Computed values

| crystal | symmetry | case | experiment | theory | result |
|---|---|---|---|---|---|
| VMoF8 | C2/m | - | - | HSE06+D3 | formation energy per atom -2.72 eV per atom |
| SnGe3Te4 | R3m | - | SnGe3Te4 (alloy, R3m): bulk modulus 34 GPa (resonant ultrasound spectroscopy at room temperature) | r2SCAN+rVV10 | K_0 34 GPa |
| orthorhombic GaInBa3P4 | P2_12_12_1, no. 19 | no spin | - | r²SCAN | volume 28.7 Å3/atom |
| ScIn3O3 | C2/m | - | - | r²SCAN | volume 16.9 Å3/atom |
| Ba2CoS3 | Pnma | - | - | r²SCAN | maximum magnetic moment on an individual atom 2.28 Bohr magnetons; magnetic polarization J 0.00 T; ferromagnetic stabilization energy relative to the lowest competing magnetic order -38.5 meV per magnetic atom |
| Co8BeAl5 | Cmmm | - | - | r²SCAN | crystallographic density D_x 6.62 g/cm3; cohesive energy E_c 4.61 eV per atom; density of states at the Fermi energy 0.315 per eV per atom |
| Pd2O(SO4) | P-1 | - | - | r2SCAN+rVV10 | volume 12.1 Å3/atom |
| tetragonal HgCuPd2 (001) | P4/mmm, no. 123 | - | - | r²SCAN | work function φ 4.27 eV |